## InLaS2 [R-3m, no. 166]
SCAN+rVV10 results
m_e*: 1.41 m_e

## MoSi2-type AlAu2
DFT (PBEsol) results
computed E_gap: 0.00 eV
measured: AlAu2 (phase not stated): band gap 0 eV (metallic, no gap)

## Cu5AuAg2 [Imma, no. 74]
EAM (force field) results
B_0: 117 GPa

## NiCoSc2O6 [P21/c, no. 14]
MACE-MPA-0 (machine-learned potential) results
V/N: 10.0 Å3/atom

## Na3ReH6 [Fm-3m]
DFT (PBEsol) results
V/N: 11.6 Å3/atom

## CoTa3 [Cmcm, no. 63]
PET-OMat-S (machine-learned potential) results
ΔH_f: 0.00 eV/atom

## YCr2Si2 [I4/mmm], +1% biaxial strain in the (001) plane
DFT (r2SCAN) results
computed E_gap: 0.00 eV

## hexagonal diamond Si, sheared by +0.75% between the [0001] and [1-100] axes
hybrid DFT (HSE06) results
average nearest-neighbor distance: 2.349 Å
shortest center-to-vertex distance in the Si coordination polyhedron: 2.348 Å
maximum distance from Si to its first-shell neighbors: 2.369 Å

## NiCo2 [C2/m, no. 12]
EAM (force field) results
V/N: 11.1 Å3/atom

## Cu2SrO3 [Pmmn, no. 59]
MS0 results
remark: doubtful: it includes the strain energy of another functional's geometry
ΔH_f: -1.47 eV/atom

## SrAsH [R3m], +1.5% biaxial strain in the (0001) plane
PBEsol+D3 results
m_e*: 0.36 m_e

## Fe3CrTe4 [P-43m, no. 215]
DFT (PBEsol) results
lattice parameter a: 5.649 Å
crystal density: 6.723 g cm⁻³
average nearest-neighbor distance: 2.498 Å
shortest center-to-vertex distance in the Te coordination polyhedron: 2.488 Å
maximum distance from Te to its first-shell neighbors: 2.565 Å

## delta-SnAu [P63/mmc]
PET-OMat-S (machine-learned potential) results
V/N: 23.9 Å3/atom
measured: volume 22.35 Å³/atom (diffraction)

## In2Ir [Fm-3m, no. 225]
DFT (PBEsol) results
ΔH_f: -0.16 eV/atom

## CuAg5O2Te [P4/mmm, no. 123]
DFT (PBEsol) results
V/N: 19.0 Å3/atom

## Cd3Mg3S4Se2 [P3m1, no. 156]
M08-HX results
computed E_gap: 4.53 eV

## TlNa2AsO4 [I-42m, no. 121]
DFT (PBEsol) results
V/N: 15.5 Å3/atom

## Ni2Ca2O5 [P4/mmm, no. 123]
SCAN results
N(E) within ~0.2 eV of E_F: 0.250 states/eV per atom

## Ba2AuNiSb2 [P-6m2]
HSE12 results
remark: without LO-TO splitting
highest-frequency Γ mode without LO–TO splitting: 168 cm^-1

## Mn3O [P6322], on the lattice of Mn3N
hybrid DFT (HSE06) results
net spin moment: 2.43 Bohr magnetons per atom

## C10H10F6IN2P [C2/m, no. 12], under biaxial strain of -0.5% in the (100) plane
HSE06+D3(BJ) results
computed E_gap: 4.70 eV

## UGeSe [I4/mmm, no. 139], +1.5% [001] uniaxial strain, lateral dimensions fixed
hybrid DFT (HSE06) results
net spin moment: 0.71 Bohr magnetons per atom

## SnTi2Zn2O8 [C2/m, no. 12]
hybrid DFT (HSE06) results
V/N: 11.6 Å3/atom

## NbScO4 [Cmmm, no. 65]
WC results
directionally averaged hole effective mass (harmonic mean): 2.070 m_e